Calculated properties

crystal & symmetry & case & method & remark & volume [Å³ per atom] & measured \\
\hline
trigonal ordered Ge0.25Si0.75O2 & P3 & uniaxial strain ε = +1.6% along [0001] & MACE-MPA-0 (machine-learned potential) & - & 16.8 & - \\
HfSSe & R3m & - & rev-vdW-DF2 & - & 23.6 & - \\
monoclinic CN4Zr5 & C2/m & - & PET-OMat-S (machine-learned potential) & - & 12.3 & - \\
rhombohedral Co3PdSi4 & R3 & uniaxial strain ε = +1% along [0001] & DFT (PBE) & - & 11.8 & - \\
hexagonal CdFMgN & P-6m2 & under 5 GPa pressure & DFT (PBEsol) & - & 13.9 & - \\
PbCl2 & Fm-3m & +1.5% uniaxial strain along [110] & DFT (PBEsol) & - & 27.8 & unstrained PbCl2 (Pnma): volume = 25.91 Å³/atom (diffraction) \\
orthorhombic AuBi8Pd & C222 & -1% (100) biaxial strain & DFT (PBEsol) & - & 28.0 & - \\
cubic Ba2O6SnZr & Fm-3m & - & DFT (r2SCAN) & - & 14.5 & - \\
tetragonal BiLiMg14O16 & P4/mmm & -1% (001) biaxial strain & PET-OMat-S (machine-learned potential) & - & 10.1 & - \\
hcp Rh & P63/mmc & - & DFT (r2SCAN) & - & 13.8 & Rh (Fm-3m): volume = 13.75 Å³/atom (diffraction) \\
rhombohedral CdF6Sn & R-3 & - & DFT (LDA) & doubtful: it relaxed to a cell whose proportions differ from the given one's by over 8% & 13.3 & volume = 15.06 Å³/atom (diffraction) \\
hexagonal ReTaTe4 & P-6m2 & - & rev-vdW-DF2 & - & 26.1 & - \\
rhombohedral BaCdF4 & R-3m & - & WC & - & 16.2 & - \\
Sn2Si4C3Ge3 & P3m1 & - & rev-vdW-DF2 & - & 17.5 & - \\
hexagonal CaCdPb & P-62m & - & DFT (LDA) & - & 25.8 & - \\
ilmenite-type LiNbO3 & R-3 & +1.2% biaxial strain in the (10-10) plane & DFT (PBEsol) & - & 11.2 & unstrained LiNbO3 (R-3): volume = 11.26 Å³/atom (diffraction) \\
orthorhombic Fe2Ni2Pd3Pt & Pmm2 & -0.8% (001) biaxial strain & EAM (force field) & - & 13.0 & - \\
wurtzite silver monobromide & - & - & DFT (r2SCAN) & - & 30.5 & AgBr (Fm-3m): volume = 24.07 Å³/atom (diffraction) \\
rhombohedral ordered LiTa0.5Nb0.5O3 & R-3 & uniaxial strain ε = +2% along [11-20] & DFT (PBEsol) & - & 10.7 & - \\
TaMoW2 & Pmmm & - & PET-MAD-S 1.6 (machine-learned potential) & - & 16.3 & - \\
orthorhombic ordered Ge0.75Si0.25O2 & Imm2 & - & DFT (PBE) & - & 9.3 & - \\
In2PAs & P3m1 & -1.5% uniaxial strain along [0001] & DFT (PBEsol) & - & 26.5 & - \\
hexagonal ordered W0.5Mo0.5S2 & P-6m2 & -3% (0001) biaxial strain & PET-OMAD-S+D3(BJ) (machine-learned potential) & - & 15.6 & - \\
trigonal ordered ZnSe0.5Te0.5 & P3m1 & - & revTPSS & - & 25.0 & - \\